Benchmark for LaIrP (I41md)

Superconducting temperature. Calculations give 7.2 K with PBEsol with spin–orbit coupling, by McMillan's formula, 6.1 K with r²SCAN, by Allen and Dynes formula, 7.6 K with PBEsol with spin–orbit coupling, by Allen and Dynes formula, 6 K with anisotropic Eliashberg theory in PBEsol, 5.8 K with isotropic Eliashberg theory in PBEsol, 5.4 K with r²SCAN, 5.8 K with r²SCAN, by McMillan's formula and 6.8 K with PBEsol with spin–orbit coupling. Experiment gives 5.3 K.

Band gap. Calculations give 0.00 eV with HSE06, 0.00 eV with PBE, 0.00 eV with r²SCAN+D3(BJ)-ATM, 0.00 eV with rev-vdW-DF2, 0.00 eV with optB88-vdW, 0.00 eV with HSE12s, 0.00 eV with PBEsol, 0.00 eV with SCAN, 0.00 eV with LDA, 0.00 eV with r²SCAN+SOC, 0.00 eV with vdW-DF-cx, 0.00 eV with r²SCAN, 0.00 eV with PBEsol+SOC and 0.00 eV with r²SCAN+rVV10. Experiment gives 0 eV (a metal, no gap).

Lattice constant c. Calculations give 14.27 Å with r²SCAN and 14.21 Å with PBEsol. Measurements give 14.278 Å (X-ray diffraction).

Electron-phonon coupling. Calculations give 0.91 with PBEsol, 0.9 with PBEsol with spin–orbit coupling, 0.81 with r²SCAN and 0.86 with linear response in PBEsol. Experiment gives 0.67 (by McMillan's formula, review quoting the group's 2014 measurements).

Lattice constant a. Calculations give 4.165 Å with r²SCAN and 4.119 Å with PBEsol. In the lab it is 4.149 Å (X-ray diffraction).